Simulation summary

Pb2SSe (No. 166)
functional: HSEsol
computed max. energy gap near EF: 0.861 eV
computed energy gap between occupied and unoccupied states: 0.861 eV
measured: PbS0.5Se0.5 (alloy, Fm-3m): band gap 0.33 eV (300 K)

MgAg6Cl8 (Fm-3m), neutral Cl vacancy (6-fold site), 30-atom cell
functional: DFT (PBEsol)
computed max. energy gap near EF: 1.322 eV
computed energy gap between occupied and unoccupied states: 0.000 eV

HfZrO4 (Pc), neutral Hf-on-Zr antisite, 24-atom cell
functional: HSE06@PBE
computed max. energy gap near EF: 6.084 eV
computed energy gap between occupied and unoccupied states: 6.084 eV

LiGaS2 (No. 164)
functional: DFT (PBEsol)
computed max. energy gap near EF: 1.422 eV
computed energy gap between occupied and unoccupied states: 1.422 eV
measured: LiGaS2 (Pna21): band gap 4.15 eV

layered Li2MnO3 (C2/m)
functional: PBE0
computed max. energy gap near EF: 4.720 eV
computed energy gap between occupied and unoccupied states: 4.720 eV
maximum local spin moment: 2.915 μB
measured: band gap 2.17 eV (powder, diffuse reflectance), ordered moment 2.296 μB (single crystal, for Mn, 10 K, single-crystal neutron diffraction)

MgZnO2 (No. 65), Al(Zn), under +1.6% of biaxial strain in the (001) plane ({001} on the underlying tetragonal axes), 1 in 8
functional: DFT (LDA)
computed max. energy gap near EF: 1.933 eV
computed energy gap between occupied and unoccupied states: 0.000 eV
measured: MgZnO2 (alloy, P63mc): band gap 4.5 eV (film)

GaAl5N6 (No. 157), v(N) (q = 0) (site 3 of 3), 36-atom cell
functional: HSE06@PBE
computed max. energy gap near EF: 2.935 eV
computed energy gap between occupied and unoccupied states: 0.637 eV
net spin magnetisation per cell: 0.999 μB
maximum local spin moment: 0.128 μB

Mg3ZnO4 (Pm-3m), Ag substituting for Zn, 1 in 4
functional: hybrid DFT (HSE06)
computed max. energy gap near EF: 2.934 eV
computed energy gap between occupied and unoccupied states: 0.000 eV

2H-MoSe2 (No. 194), W(Mo), 1 in 8
functional: rev-vdW-DF2
computed max. energy gap near EF: 0.819 eV
computed energy gap between occupied and unoccupied states: 0.819 eV
measured: undoped MoSe2 (2H, P63/mmc): band gap 1.1 eV (indirect, bulk)

Ga4Te3S (No. 156), S(Te) (q = 0) (site 2 of 3), 32-atom cell
functional: HSE06@PBE
computed max. energy gap near EF: 0.540 eV
computed energy gap between occupied and unoccupied states: 0.540 eV

Mg3CdO4 (No. 123), F(O) (site 2 of 3), under -1% of biaxial strain in the (001) plane, 1 in 16
functional: DFT (PBE)
computed max. energy gap near EF: 0.433 eV
computed energy gap between occupied and unoccupied states: 0.000 eV

chalcopyrite AgGaSe2 (No. 122), Sb(Se), 1 in 20
functional: DFT (r2SCAN)
computed max. energy gap near EF: 0.567 eV
computed energy gap between occupied and unoccupied states: 0.000 eV
measured: undoped AgGaSe2 (I-42d): band gap 1.83 eV

ScIn2AlGa2N6 (No. 8)
functional: DFT (PBE)
computed max. energy gap near EF: 1.208 eV
computed energy gap between occupied and unoccupied states: 1.208 eV

CSiO4 (I41md)
functional: DFT (PBEsol)
computed max. energy gap near EF: 4.892 eV
computed energy gap between occupied and unoccupied states: 4.892 eV

Al2TeSe, sheet
functional: HSE06@PBE
computed max. energy gap near EF: 2.443 eV
computed energy gap between occupied and unoccupied states: 2.443 eV

4H-SiC (P63mc), Al substituting for Si (site 2 of 2), 1 in 16
functional: DFT (PBEsol)
computed max. energy gap near EF: 1.915 eV
computed energy gap between occupied and unoccupied states: 0.000 eV
measured: undoped SiC (4H, P63mc): band gap 3.2 eV (scanning tunnelling spectroscopy)